| formula | space group | system | experiment | theory | remark | result |
|---|---|---|---|---|---|---|
| ordered Sn₁.₅Si₁.₅N₄ | #6 | - | - | DFT-r2SCAN | - | calculated electronic band gap 1.94 eV |
| LaAg4In | Cmmm | - | - | DFT-PBEsol | - | heat of formation -0.25 eV/atom |
| Al₂B₃P₄As | #160 | ε_biax = -2% in the (0001) plane | - | DFT-r2SCAN | - | calculated lowest direct bandgap 1.795 eV |
| Ca3MgZn2N2Sb2 | Pm | - | - | PET-OMat-S (machine-learned potential) | - | mean atomic volume 20.9 Å^3/atom |
| ordered Nb₃In₀.₅Ga₀.₅ | #200 | +2.4% uniaxial strain parallel to [111] | - | DFT-HSE06 | - | calculated electronic band gap 0.00 eV |
| WRu₃IrSi₅ | #99 | - | - | OFR2 | - | calculated electronic band gap 0.00 eV |
| TaNb₁₀ | #12 | 5 GPa | - | DFT-r2SCAN | - | maximum first-shell bond length around niobium 2.849 Å; ΔV/V0 -2.660 % |
| MnPtPd₂ | #123 | - | - | PBEsol+SOC | - | total magnetic moment per atom 1.02 μB/atom |
| In₂TiN₃ | #65 | - | - | DFT-PBEsol | without LO-TO splitting | ω_max(Γ) 559 cm^-1 |
| Ba₂Ag₂Te₂Se | #12 | - | - | MACE-MPA-0+D3(BJ) (machine-learned potential) | - | mean atomic volume 33.1 Å^3/atom |
| ordered MgS₀.₄Se₀.₂Te₀.₄ | #12 | - | - | EV93 | - | electron effective mass 0.29 m_0 |
| ZnP2 | Pna21 | at 10 GPa | ZnP2 (P41212) at ambient pressure: volume 19.99 Å³/atom (diffraction) | DFT-r2SCAN | - | mean atomic volume 17.7 Å^3/atom |